Computed values

Within DFT (PBEsol), In2GaAlO6 (space group Cm) (-3% uniaxial strain along [010], other dimensions held) is found to have a harmonic mean of the directional hole effective masses of 2.463 m_0, an energy relative to the unstrained structure of 10.29 meV/atom and a tension-positive uniaxial stress of -9.260 GPa.

Within DFT (PBEsol), NbTaN2 (space group P-6) (keeping the TaVN2 lattice) is found to have a DOS within ~0.4 eV of E_F of 0.119 states/eV per atom.

Cd2SSe (space group P-4m2) (+3% (001) biaxial strain, out-of-plane dimension fixed) was studied in Stillinger-Weber (force field) (remark: without LO-TO splitting), where its highest Γ-point phonon frequency equals 354 cm-1.

Within GFN1-xTB (tight binding), SiGeC14 (space group Imm2) is found to have an average volume per atom of 7.1 Å³/atom.

Sn2GeSi (space group Pmm2) (+0.5% biaxial strain in the (001) plane) was studied in DFT-LDA, where its longest Sn–X distance (X = first-shell neighbor) equals 2.739 Å and its relative change in the (001) interplanar spacing equals -0.465 %.

W3MoSe4Te4 (space group Pm) was studied in r2SCAN+rVV10, where its average volume per atom equals 24.5 Å³/atom.

Within DFT (PBE), Ga3Sc4BN8 (space group Pm) is found to have an avg. NN distance at the Sc site (4 neighbors) of 2.092 Å.

Within DFT (PBE), NbHfO4 (space group P-4m2) is found to have a lowest optical phonon frequency at Γ (imaginary shown as negative) of -70.01 cm-1.

Pt5RuGe2Si (space group Pm) was studied in DFT (PBEsol), where its DOS within ~0.2 eV of E_F equals 0.542 states/eV per atom.

TaC (space group P63/mmc) (starting prototype: NiAs) was studied in DFT (PBE), where its DOS within ~0.2 eV of E_F equals 0.413 states/eV per atom.

AuAg9InSn (space group P4mm) was studied in PET-OMAD-S (machine-learned potential) (remark: without LO-TO splitting), where its highest Γ-point phonon frequency equals 162 cm-1.

Within DFT (PBEsol), ZrHfO4 (space group P-4m2) (+3% axial strain along [110] at fixed cross-section) is found to have a ⟨d_NN⟩ of 2.079 Å, a shortest Zr–neighbor distance in the first coordination shell of 2.084 Å and a longest Zr–X distance (X = first-shell neighbor) of 2.084 Å.

Within DFT (PBE), InSc2YN4 (space group I-4m2) (ε_biax = +1% in the (001) plane) is found to have an electron effective mass of 0.32 m_0.

GaAlN2 (space group P3m1) (-2.4% biaxial strain in the (11-20) plane) was studied in DFT (r2SCAN), where its energy relative to the unstrained structure equals 16.44 meV/atom and its mean in-plane normal stress in the tension-positive convention equals -10.07 GPa.

AgCsO (space group I4/mmm) (initial space group I-4m2) was studied in DFT (PBE), where its average volume per atom equals 28.8 Å³/atom. Measurements on AgCsO (I4/mmm) find a volume of 26.96 Å³/atom (diffraction).

Within PET-OMat-S (machine-learned potential), Ge11C (space group P3m1) (-0.8% biaxial strain in the (0001) plane) is found to have an energy relative to the unstrained structure of 1.294 meV/atom and a mean in-plane normal stress in the tension-positive convention of -1.208 GPa.